First-principles data

Formula & Space group & Case & experiment & Functional & Remark & εs \\
\hline
orthorhombic YAlO3 & Pnma & -2.4% biaxial strain in the (001) plane & unstrained YAlO3 (Pnma): static permittivity = 16 (300 K, at 10 GHz) & r²SCAN & - & 16.4 \\
monoclinic Li4Sr3SnSiN6 & Cm & - & - & r²SCAN & - & 21.2 \\
Li3AsO4 & I-42m & - & - & r²SCAN & - & 5.5 \\
trigonal Th2NAsO & P3m1 & +1% biaxial strain in the (0001) plane & - & r²SCAN & - & 25.7 \\
monoclinic ordered Zn0.5Cd0.5S0.5Se0.5 & Cm & -0.5% biaxial strain in the (001) plane & - & r²SCAN & - & 9.2 \\
cubic RaSrMgMoO6 & F-43m & on the lattice of BaSrMgMoO6 & - & r2SCAN+D3(BJ) & - & 23.9 \\
CdSnGeZnO4 & Pm & - & - & GGA-PBEsol & doubtful & 22.3 \\
Rb2Po & I4/mmm & - & - & GGA-PBEsol & - & 6.3 \\
alpha-ZnP2 & P43212 & +2% biaxial strain in the (001) plane & unstrained ZnP2 (P21/c): static permittivity = 9.3 (along c) & GGA-PBEsol & doubtful & 11.3 \\
tetragonal BeZnSi2As4 & I-4 & - & - & GGA-PBEsol & doubtful & 13.1 \\
Mg2CdZnTe4 & Cm & - & - & GGA-PBEsol & - & 9.6 \\
tetragonal ordered Mg0.2Zn0.8S0.2Se0.8 & I-4m2 & - & - & GGA-PBEsol & - & 9.5 \\
Na3AuO & Pm-3m & - & - & GGA-PBEsol & doubtful & 11.9 \\
orthorhombic Li5NBr2 & Immm & at 12 GPa & - & LDA & - & 6.7 \\
ZnSe & - & +0.75% uniaxial strain along [110] & unstrained ZnSe (F-43m): static permittivity = 9.1 (clamped) & LDA+U & - & 9.5 \\
Ca4Po3Te & Pm-3m & - & - & r²SCAN & - & 12.5 \\
monoclinic SrTeO4 & P2/c & - & - & GGA-PBEsol & - & 11.8 \\
tetragonal YLuNb2O8 & I-4 & - & - & GGA-PBEsol & - & 22.2 \\
orthorhombic Cs2AuAs & Cmcm & at 8 GPa & - & r²SCAN & doubtful & 11.5 \\
cubic Hf3N4 & I-43d & -3% uniaxial strain along [110] & Hf3N4 (amorphous): static permittivity = 30 (film, grown by atomic layer deposition) & r²SCAN & doubtful & 39.4 \\
trigonal LaScCu2O4 & P-3m1 & - & - & r²SCAN & - & 22.7 \\
tetragonal Li2LaAlO4 & I-42m & +2.4% biaxial strain in the (110) plane & - & r2SCAN+D3(BJ) & - & 13.9 \\
orthorhombic BaS3 & Aea2 & +1.2% uniaxial strain along [010] & - & GGA-PBEsol & doubtful & 9.7 \\
tetragonal ordered ZnSn0.5Si0.5N2 & I-4 & +1% biaxial strain in the (001) plane & - & r2SCAN+D3(BJ) & - & 10.6 \\